Ir5Tl (Cmmm, No. 65), in the unit cell of Pt5Tl; hybrid DFT (HSE06); electronic density of states near the Fermi level (within about 0.2 eV) 0.759 states/eV per atom
In2Ga2SbAs3 (C2); PET-MAD-S 1.6 (machine-learned potential); bulk elastic modulus 54 GPa
Ag2GaAlS4 (I-4, No. 82); DFT-PBEsol; computed minimum direct energy gap 1.372 eV
LaReSi2 (Cmcm, No. 63), in the unit cell of LaMnSi2; DFT (LDA); electronic density of states near the Fermi level (within about 0.2 eV) 0.593 states/eV per atom
MgZn2O3 (I-4m2, No. 119), biaxial ε∥ = -2.25%, (110) plane; HSE12s; computed minimum direct energy gap 3.565 eV [expt.: MgZn2O3 (alloy, P63mc): band gap = 3.99 eV (film, optical transmission)]
Bi2Te2O7 (C2/m, No. 12), uniaxial [100] strain of +2%, laterally clamped; hybrid DFT (HSE06); computed minimum direct energy gap 4.195 eV
Al5N2P3 (R3m, No. 160); hybrid DFT (HSE06); computed bandgap energy 0.59 eV
Ag2ZrP2 (P-3m1, No. 164); hybrid DFT (HSE06); modulus of rigidity (Hill average) 53.90 GPa; Young's modulus (Voigt–Reuss–Hill average) 138.3 GPa; C11 185.7 GPa; C12 80.26 GPa; C13 73.61 GPa; C33 139.9 GPa
CsGdS2 (P63/mmc); MS-B86bl; largest single-site spin moment (m_max) 6.826 μB
fluorite-type AuAl2; SevenNet-l3i5 (machine-learned potential); min. optical phonon freq. at Γ (imag. as negative) 192.0 cm⁻¹
CdC2N2Se2 (C2/c, No. 15); DFT-PBEsol; average volume per atom 20.2 A^3/atom
KNaTl2Si2 (P4mm, No. 99); hybrid DFT (HSE06) (remark: doubtful: it includes the strain energy of another functional's geometry); formation energy from the elements 0.22 eV/atom
pyrite-type GeN2, biaxial ε∥ = +0.5%, (001) plane; SevenNet-l3i5+D3(BJ) (machine-learned potential); average volume per atom 8.8 A^3/atom
EuSnSeTe (R-3m, No. 166); TASK; largest single-site spin moment (m_max) 6.600 μB
Cu2CdGeSSe3 (Cm, No. 8); BEEF-vdW; min. optical phonon freq. at Γ (imag. as negative) 41.70 cm⁻¹
Cs2Sn2Te5S (P1, No. 1); DFT (r2SCAN) (remark: doubtful); mean high-frequency relative permittivity 6.785; static refractive index n(0) averaged over directions 2.605
TiPdSn (F-43m, No. 216), in the unit cell of HfPdSn; DFT (LDA); computed bandgap energy 0.48 eV
NbAgCoNi3 (R3m, No. 160); DFT (r2SCAN); formation energy from the elements -0.03 eV/atom
NiP2 (P21/c, No. 14); SCAN; computed bandgap energy 0.00 eV [expt.: NiP2 (C2/c): band gap = 0.73 eV (optical absorption edge at room temperature)]
Pt2Co5NiGe4 (Fmm2, No. 42); hybrid DFT (HSE06) (remark: doubtful: the cell isn't fully relaxed); magnetic moment per atom 0.66 μ_B/atom
TiNbCAs (P-6m2, No. 187); DFT (r2SCAN); basal-plane resistivity due to electron-phonon scattering at 300 K 42.77 micro-ohm cm; phonon-limited resistivity along the c axis at 300 K 48.82 micro-ohm cm; λep 0.203; electronic MFP λe (T = 300 K) 9.348 nm
Ba4Au2AsP (P2/m, No. 10); DFT (r2SCAN) (remark: doubtful); hole conductivity effective mass (directional harmonic mean) 1.059 m_e
Zn2SiO4 (I-42d), at 9 GPa; DFT (r2SCAN); computed minimum direct energy gap 3.695 eV [expt.: Zn2SiO4 (willemite, R-3) at ambient pressure: band gap = 5.4 eV]
Ga2AlN2P (Imm2); hybrid DFT (HSE06); computed minimum direct energy gap 1.182 eV